crystal  space group  case  expt.  theory  remark  result
Ho3Ir  Pnma  -  -  DFT (r2SCAN)  -  ρ 10.92 g cm⁻³; total DOS at the Fermi energy 0.86 per eV per atom
germanium monosulfide  No. 142  -  GeS (Pnma): smallest direct gap = 1.7 eV (single crystal, 20 K, photoreflectance)  hybrid DFT (HSE06)  -  calculated minimum vertical gap between the valence and conduction bands 1.70 eV
SrCa₂(OH)F₅  No. 156  -  -  DFT (r2SCAN)  -  atomic volume 13 Å^3/atom
Nb₁₀O₂₃  No. 2  -  -  DFT (r2SCAN)  the magnetic order is undecided  largest site-resolved magnetic moment 0.11 μ_B; volume magnetization μ0M 0.02 T; absolute spin polarisation at the Fermi level 36 %; ferromagnetic stabilization energy relative to the lowest competing magnetic order 2 meV per magnetic atom
BaPdGa6  P4/mmm  (201) surface  -  r2SCAN+rVV10  -  surface energy 1.1 J m⁻²
Ag7Bi8As9  P21/m  -  -  r2SCAN+rVV10  -  atomic volume 24 Å^3/atom
Y4ON3  I4/mmm  (100) surface  -  DFT (r2SCAN)  -  electron work function 1.5 eV
SnV(BO3)2  R-3  -  -  DFT (r2SCAN)  -  largest site-resolved magnetic moment 2.28 μ_B; volume magnetization μ0M 0.00 T; ferromagnetic stabilization energy relative to the lowest competing magnetic order -3 meV per magnetic atom
LiCaYMg3N4  P3m1  -  -  r2SCAN+rVV10  -  atomic volume 13 Å^3/atom
AgMg₂₆Se₂₆I  No. 216  -  -  HSEsol  -  calculated band-gap energy 2.7 eV
Ga₄Al₂O₉  No. 12  -  -  hybrid DFT (HSE06)  -  calculated minimum vertical gap between the valence and conduction bands 4.65 eV; calculated electronic band gap Eg with SOC included 4.62 eV; ρ 5.24 g cm⁻³; decomposition energy (negative if stable) 4 meV atom⁻¹
InHf₂₉N₄₀  No. 8  -  -  DFT (r2SCAN)  -  magnetic moment per atom 0.0 μB/atom
Rb₈Pd₃PtGe₄O₁₆  No. 81  -  -  DFT (r2SCAN)  -  ρ 4.29 g cm⁻³; decomposition energy (negative if stable) 82 meV atom⁻¹; energy of cohesion 4.11 eV per atom
ThAgAsO  Cmme  -  -  DFT (r2SCAN)  -  ρ 9.19 g cm⁻³; decomposition energy (negative if stable) 74 meV atom⁻¹; energy of cohesion 5.59 eV per atom
(21-31) Sr₃YScO₆ surface  No. 167  -  -  DFT (r2SCAN)  -  surface energy 1.2 J m⁻²
(10-12) In₂Bi surface  No. 194  -  -  r2SCAN+rVV10  -  electron work function 4.1 eV